[PBE] trigonal BeZnSe2 (space group P3m1, No. 156), (11-20) face, 7.7 Å film: ⟨dNN⟩ = 2.256 angstrom, film thickness t from the outermost nuclear positions = 6.414 angstrom, shortest interatomic distance d_min = 2.164 angstrom
[PET-MAD-S 1.6 (machine-learned potential)] monoclinic SnPb2Se2Te (space group C2/m, No. 12), gallium at the tin position, 1 in 5: substitution energy E_sub = 0.19 eV
[PBEsol] orthorhombic WMoSi4 (space group Imma, No. 74), (110) face, 3.9 Å film (remark: doubtful): density of states within about 0.2 eV of the Fermi energy = 0.374 states/eV per atom
[LDA] monoclinic InGaAlN3 (space group P21, No. 4): V/N = 12.0 Å3/atom
[PBEsol] inverse Heusler Mn2CoAl, (110) face, 6.0 Å film (remark: doubtful): specific surface energy = 2.89 J/m^2
[PBEsol] E-phase TiNiSi, (100) face, 9.1 Å film: density of states within about 0.2 eV of the Fermi energy = 0.645 states/eV per atom
[HSEsol] trigonal Mg2CdO3 (space group P-3m1, No. 164), (10-10) face, 10.6 Å film: computed direct band gap = 0.462 eV
[PBE] trigonal Ge6SiC (space group P3m1, No. 156), (11-20) face, 9.6 Å film: work function φ = 4.41 eV
[PBEsol] Fe3PtPd2 (space group P4/mmm), (110) surface, 3.8 Å film: net magnetic moment μ = 1.78 Bohr magnetons per atom
[PBEsol] orthorhombic Y3Sc5N8 (space group Pmm2, No. 25), neutral nitrogen vacancy defect (site 1 of 6), 32-atom cell: average outward displacement of the defect's nearest neighbors = 0.068 angstrom, maximum host-atom displacement = 0.099 angstrom
[PBE] orthorhombic TiPtSi (space group Pnma, No. 62): a-axis lattice constant = 6.374 angstrom, unit cell dimension b = 3.816 angstrom, c = 7.397 angstrom; vs observed: a = 6.335, b = 3.801, c = 7.336 Å (powder XRD, on the paper's own axes)
[BLYP] hcp Ag (space group P63/mmc), (11-20) surface, 8.6 Å film: work function φ = 3.99 eV; vs observed: Ag (fcc polycrystalline, Fm-3m): work function 4.4 eV (UPS)
[HSE06@PBE] trigonal MoSSe (space group P-3m1, No. 164), sheet, 2 layers: computed band gap = 1.71 eV; vs observed: MoSSe (Janus 1H monolayer, P3m1): optical gap 1.75 eV (monolayer, 77 K, photoluminescence)
[PBEsol] orthorhombic Ni2GeSi (space group Pmm2, No. 25), (110) face, 4.5 Å film: specific surface energy = 1.05 J/m^2
[LDA] SiSn (space group R3m): density of states within about 0.4 eV of the Fermi energy = 0.116 states/eV per atom
[r²SCAN] orthorhombic HfZr3C4 (space group Cmmm, No. 65), under -2.4% of biaxial strain in the (110) plane: density of states within about 0.4 eV of the Fermi energy = 0.130 states/eV per atom